Computed values

Ca5NbO6 (C2/m); WC; calculated E_g 0.0 eV
SrCa2Au3 (P4/mmm), (101) surface, 3.4 Å film; rev-vdW-DF2; electron work function 3.2 eV
L21 TaNi2Al(110) slab, 8.4 Å thick film; HSE; calculated E_g 0.0 eV; vs lab value: bulk TaNi2Al (Heusler, Fm-3m): band gap 0 eV (a metal, no gap)
La3Al3Si (Imm2); r2SCAN+SOC; density of states N(E) averaged over approximately E_F ± 0.2 eV 0.699 states/eV per atom
zirconium tin sulfide ZrSnS4 (P2_1), (100) face, 6.2 Å thick film; r²SCAN; γ_surf 0.2 J/m2
Ti3VMoC5 (Cm); WC; density of states N(E) averaged over approximately E_F ± 0.4 eV 0.360 states/eV per atom; E_mix (ref. Ti3V2C5 and Ti3Mo2C5, both C2/m) -3.031 meV atom⁻¹
cobalt chromium oxide CoCrO4 (Cmcm); r2SCAN+rVV10; max. atomic spin moment m_s 2.608 Bohr magnetons
lanthanum yttrium nickel germanide LaYNi2Ge4 (C2), point defect As_Ge (site 1 of 4), 1 of 16 replaced; r²SCAN; length of lattice vector a 4.233 Å; b 16.67 Å; unit cell dimension c 4.192 Å; mean distance between the dopant and its 4 nearest neighbours 2.376 Å; change in average atomic volume 0.211 %
CaMgY2Au4 intermetallic (R-3m), point defect Zr_Ca, 1 of 4 replaced; r²SCAN; energy of substitution 0.5 eV
purple plague (AuAl2) (Fm-3m), Ni substituting for Au, 1 in 8; vdW-DF-C09; density of states N(E) averaged over approximately E_F ± 0.4 eV 0.307 states/eV per atom
TiWCoPt (Pmmm), neutral Pt vacancy, 32-atom cell, from the pure elements; r²SCAN; E_form 4.0 eV
In2SbSe(110) slab (P4/mmm), 14.8 Å thick film; GGA-PBEsol; electron work function 4.4 eV
Mg4ZrAg5 intermetallic (P4/mmm), (110) face, 6.8 Å thick film; mBEEF (remark: doubtful); density of states N(E) averaged over approximately E_F ± 0.2 eV 0.480 states/eV per atom
Nb2W intermetallic (I4/mmm), (001) face, 4.9 Å thick film; HSE; electron work function 3.4 eV
kagome-staircase Ni3V2O8, point defect Li_V, 1 of 4 replaced; HSE; calculated widest band gap in the vicinity of the Fermi level 0.530 eV; calculated energy separation between the highest filled and lowest empty states 0.436 eV; total magnetization of the cell 10 Bohr magnetons; max. atomic spin moment m_s 1.722 Bohr magnetons; vs lab value: undoped Ni3V2O8 (Kagome staircase, commensurate antiferromagnetic state, Cmce): band gap 2.35 eV (single crystal, 1.6 K, optical absorption)
Mg2SiO4 (P-3m1), point defect Nb_Si, 1 of 6 replaced; GGA-PBEsol (remark: doubtful: the run may have ended in a false, metastable or unconverged electronic or spin state); energy of substitution 3.2 eV